According to GGA-PBEsol, the (010) surface of RhPtO4 in Cmmm (9.6 Å film) has a γ$_{surf}$ of 1.09 J/m2.

At the WC level, rhombohedral ordered Ga$_{0.5}$Al$_{0.5}$P(11$\bar{2}$0) in R3m (11.7 Å film) (remark: doubtful: it includes the strain energy of another functional's geometry) shows a γ$_{surf}$ of 0.98 J/m2.

According to PET-MAD-S 1.6 (machine-learned potential), hexagonal SnCdLi in P6$_3$/mmc has a cell volume per atom of 22.3 Å3/atom.

At the GGA-PBE level, tetragonal PdFeV$_2$ in P4/mmm (remark: without LO-TO splitting) shows a highest phonon wavenumber at q = 0 (without LO–TO splitting) of 297 cm^-1.

At the GGA-PBEsol level, a neutral Al interstitial in ScAlN2 in P3m1 (36-atom cell) shows a calculated largest eigenvalue gap in the neighborhood of the Fermi level of 1.450 eV and a calculated gap between the highest occupied and lowest unoccupied levels of 0.000 eV.

According to PBE0@PBE, a 2D sheet of monoclinic InBiSe$_3$ in P2$_1$/m (1 layer) has a calculated E$_{gap}$ of 1.69 eV. When InBiSe3 (alloy, R-3m) is measured, the band gap is 0.85 eV (film, optical).

According to r2SCAN+rVV10, a neutral Ta vacancy (site 3 of 3) in Ta6AlSiC4 in P-6m2 (48-atom cell, from the pure elements) (remark: doubtful: it includes the strain energy of another functional's geometry) has an energy of formation of 4.16 eV.

According to GGA-PBEsol, orthorhombic Ta$_2$O$_5$(010) in Cmmm (19.5 Å film) has a γ$_{surf}$ of 0.75 J/m2.

According to DFT-LDA, a 2D sheet of monoclinic Ge$_2$BiSb$_3$Te$_8$ in Pm (1 layer) (remark: doubtful) has an electron affinity of 4.85 eV.

According to GGA-PBE, the neutral In vacancy in a sheet of InS (36-atom cell) has a work function φ of 6.01 eV.

According to PET-OMAD-S (machine-learned potential), a Ga-on-Mg substitution in cubic SnMg$_4$SiO$_8$ in F$\bar{4}$3m (1 in 8) has a substitution energy E$_{sub}$ of 3.37 eV.

At the GGA-PBE level, Al2GaP2As in P3m1 shows a cell volume per atom of 21.7 Å3/atom.